{"formula": "CoLi₂F₄", "sg": "No. 2", "xc": "DFT (r2SCAN)", "remark": "the magnetic order is undecided", "net magnetic moment [μB/atom]": 0.3}
{"formula": "Gd4BiO4Br", "sg": "C2/m", "xc": "r2SCAN+rVV10", "formation energy [eV/atom]": -3.1}
{"formula": "MnNaF₄", "sg": "No. 14", "xc": "DFT (PBE)", "calculated least direct gap [eV]": 1.51}
{"formula": "Y2MnFeO6", "sg": "P21/m", "xc": "r2SCAN+U", "spin polarisation of a current along its best direction [%]": 0.0, "largest altermagnetic splitting [eV]": 0.00, "mean altermagnetic splitting [eV]": 0.000, "lead of the best altermagnetic order over the best other [meV per magnetic atom]": -2.1}
{"formula": "Zn₂CuTi₆", "sg": "No. 139", "xc": "DFT (PBEsol)", "volume [Å³/atom]": 15}
{"formula": "Pt₃Li₄O₈", "sg": "No. 12", "xc": "DFT (r2SCAN)", "density [g/cm³]": 7.98, "energy above competing phases [meV/atom]": 58, "cohesive energy [eV/atom]": 4.34}
{"formula": "CaLi₂SiO₄", "sg": "No. 121", "xc": "r2SCANh", "volume [Å³/atom]": 10, "lab value": "volume 10.33 Å³/atom (diffraction)"}
{"formula": "ThNaKF₆", "sg": "No. 147", "xc": "DFT (r2SCAN)", "density [g/cm³]": 5.03, "cohesive energy [eV/atom]": 5.33, "lab value": "density 4.985 g/cm³ (direct density measurement)"}
{"formula": "SrCaF4", "sg": "Pmn21", "xc": "DFT (r2SCAN)", "net magnetic moment [μB/atom]": 0.0}
{"formula": "MnNiCl₆", "sg": "No. 148", "xc": "DFT (r2SCAN)", "net magnetic moment [μB/atom]": 0.6}
{"formula": "NiLi₂GeO₄", "sg": "No. 31", "xc": "r2SCAN+U", "net magnetic moment [μB/atom]": 0.0}
{"formula": "CsAlI4", "sg": "P21/m", "xc": "r2SCAN+rVV10", "volume [Å³/atom]": 45}